## phase III KNO3, 4 GPa
GW (G0W0@PBE) results
theoretical bandgap energy: 6.85 eV

## C15 Ir2Sr
optB86b-vdW results
volume per atom: 19.0 Å³ per atom

## V3Sb (space group Pm-3n), on the lattice of Nb3Sb
DFT (PBE) results
remark: doubtful
density of electronic states g(E) within roughly 0.2 eV on either side of the Fermi level: 0.811 states/eV per atom

## MoWN2 (space group Pmm2, #25)
DFT (PBEsol) results
bulk modulus B_0: 387 GPa

## PbCaF6 (space group Fm-3m, #225)
HSE06@PBE results
theoretical lowest direct band-gap energy E_dir: 6.002 eV

## TiN, under uniaxial strain of +2% in the [111] direction
DFT (PBEsol) results
density of electronic states g(E) within roughly 0.2 eV on either side of the Fermi level: 0.410 states/eV per atom
⟨v_F⟩: 7.182 10⁵ m/s
orientationally averaged unscreened plasma frequency: 7.826 eV
in-plane Drude plasma frequency: 7.916 eV
intraband plasma energy for polarisation parallel to the c axis: 7.644 eV
(ρλ)_avg over directions: 5.999 10⁻¹⁶ Ω m²
expt.: unstrained TiN (Fm-3m): plasma energy = 7 eV

## HfZrN2 (space group R-3m, #166)
DFT (PBEsol) results
formation energy: -1.99 eV atom⁻¹

## Pt7Sb (space group Fm-3m)
DFT-LDA results
theoretical bandgap energy: 0.00 eV

## RhCuTi2 (space group P4/mmm), on the lattice of RhCuAl2
DFT (PBEsol) results
nearest-neighbor distance averaged over all atoms: 2.556 Å
average Ti-site bond length (8 nearest neighbors): 2.568 Å

## MoZrN2 (space group P-6m2, #187)
WC results
density of electronic states g(E) within roughly 0.2 eV on either side of the Fermi level: 0.527 states/eV per atom
⟨v_F⟩: 2.638 10⁵ m/s

## zinc-blende BP (space group F-43m, #216), -3% (111) biaxial strain
r2SCAN meta-GGA results
CBM effective mass: 0.34 mₑ
expt.: unstrained BP (zincblende, F-43m): electron mass = 0.67 m_e (300 K)

## wulfenite (MoPbO4)
DFT (PBEsol) results
Voigt–Reuss–Hill shear modulus: 26.63 GPa
VRH-averaged elastic modulus E: 71.42 GPa
stiffness matrix element C11: 114.0 GPa
stiffness matrix element C12: 70.09 GPa
stiffness matrix element C13: 54.05 GPa
expt.: shear modulus = 25.05 GPa (298 K, Hill average from single-crystal elastic constants, ultrasonic pulse), Young's modulus = 66 GPa, C11 = 108 GPa (single crystal, 293 K), C12 = 68 GPa (wulfenite, 298 K), C13 = 53 GPa (ultrasound velocities)

## ZnNaN (space group F-43m, #216)
r2SCAN+rVV10 results
volume per atom: 12.1 Å³ per atom

## fluorite CaF2, -2% (001) biaxial strain
PET-MAD-S 1.6 (machine-learned potential) results
strain energy E_s: 6.020 meV per atom
avg. in-plane stress (+ = tension): -3.708 GPa

## AlBP2 (space group R3m, #160), (11-20) plane strained biaxially by -1.5%, remaining dimensions unchanged
DFT (PBEsol) results
strain energy E_s: 7.085 meV per atom
avg. in-plane stress (+ = tension): -4.689 GPa

## tetragonal LaC2 (space group I4/mmm, #139)
DFT (PBEsol) results
volume per atom: 16.5 Å³ per atom
expt.: volume = 16.95 Å³/atom (diffraction)

## rock-salt ZnO (space group Fm-3m)
DFT (PBEsol) results
volume per atom: 9.7 Å³ per atom
expt.: ZnO (P63mc): volume = 11.90 Å³/atom (293 K, diffraction)

## Al2RhLi (space group Fm-3m, #225)
DFT (PBEsol) results
bulk modulus B_0: 129 GPa

## InP
RPBE results
CBM effective mass: 0.03 mₑ
expt.: electron mass = 0.08 m_e (zincblende, 298 K)

## Sc2MgC2 (space group P-3m1, #164)
LDA (VWN) results
density of electronic states g(E) within roughly 0.2 eV on either side of the Fermi level: 0.061 states/eV per atom

## AlBPSb (space group P3m1, #156)
r2SCAN meta-GGA results
theoretical bandgap energy: 0.89 eV

## SnN3 (space group R-3m, #166)
DFT-LDA results
formation energy: 0.44 eV atom⁻¹

## Al2GaN3 (space group I4/mmm, #139)
PBEsol on HSE06 bands with spin–orbit coupling results
mean mobility of electrons over crystal directions at 300 K: 314.4 cm² V⁻¹ s⁻¹
basal-plane electron mobility at 300 K: 343.1 cm² V⁻¹ s⁻¹
μ_n (∥ c, T = 300 K): 257.1 cm² V⁻¹ s⁻¹
average in-plane electron mobility at 300 K (strain plane): 300.1 cm² V⁻¹ s⁻¹
electron mobility μ_⊥ (perpendicular to the strained plane, T = 300 K): 343.1 cm² V⁻¹ s⁻¹
direction-averaged hole drift mobility at 300 K: 137.0 cm² V⁻¹ s⁻¹

## B2AsSb (space group P-4m2, #115), -2.25% (001) biaxial strain
PET-OMAD-S+D3(BJ) (machine-learned potential) results
strain energy E_s: 11.39 meV per atom
avg. in-plane stress (+ = tension): -5.498 GPa